Task: estimate the GGA-PBEsol result for a neutral Cd vacancy defect (site 2 of 3) in Cd5Se3Te2 [I-4m2] (periodic cell with 30 atoms).
Answer: theoretical largest E_g near the Fermi energy 0.606 eV and theoretical electronic gap between occupied and empty levels 0.000 eV
Measurements on CdSe0.6Te0.4 (hexagonal, P63mc) find a band gap of 1.55 eV (film, optical absorption).

Q: What does GGA-PBEsol give for a neutral Y-on-Ca antisite defect in CaYNi2As2 (calcium yttrium nickel arsenide) [P63/mmc] (periodic cell with 36 atoms)?
A: The DOS near E_F (about ±0.4 eV) is 0.535 states/eV per atom.

Task: estimate the HSE result for S substituting for O in Hg5O4Cl2 [Ibam] (1 in 16).
Answer: substitution energy 0.12 eV

Q: What does LAK give for a Hf substitutional on Ti (site 1 of 2) in NbWTi2O8 (niobium tungsten titanium oxide) [Pmmm] (1 of 6 replaced)?
A: The DOS near E_F (about ±0.4 eV) is 0.507 states/eV per atom.

Task: estimate the rev-vdW-DF2 result for KLi2As (potassium lithium arsenide) [R-3m].
Answer: hole eff. mass (directional harmonic avg.) 0.302 m_0

Q: What does WC give for the (11-20) face of SrNi2F6 (strontium nickel fluoride) [P-31m] (10.4 Å thick layer)?
A: The electron affinity χ is 4.71 eV.

Task: estimate the optB86b-vdW result for SrCaAu2Sn2 [P-3m1] (remark: doubtful: it includes the strain energy of another functional's geometry).
Answer: ΔE_f -0.76 eV atom⁻¹

Q: What does r²SCAN give for a neutral O vacancy defect (site 2 of 2) in Ba5LaO6 (barium lanthanum oxide) [C2/m] (36-atom supercell, elemental reference states)?
A: The ΔE_f is 6.70 eV.

Task: estimate the SevenNet-0 (machine-learned potential) result for MgNi4P2 (magnesium nickel phosphide) [R-3m].
Answer: volume per atom 12.8 Å^3/atom

Task: estimate the PBEsol+SOC result for MgZnPbMnO6 [R3].
Answer: maximum atom-resolved spin moment 2.668 μB and max. abs. orbital moment on a single atom 0.027 μB

Task: estimate the r²SCAN result for the (11-20) face of LaIrAl2 intermetallic [R3m] (10.9 Å thick layer).
Answer: electron work function 3.79 eV

Task: estimate the mTASK result for ZrTa2Fe3 intermetallic [P4/mmm].
Answer: magnetic moment per atom 0.57 Bohr magnetons per atom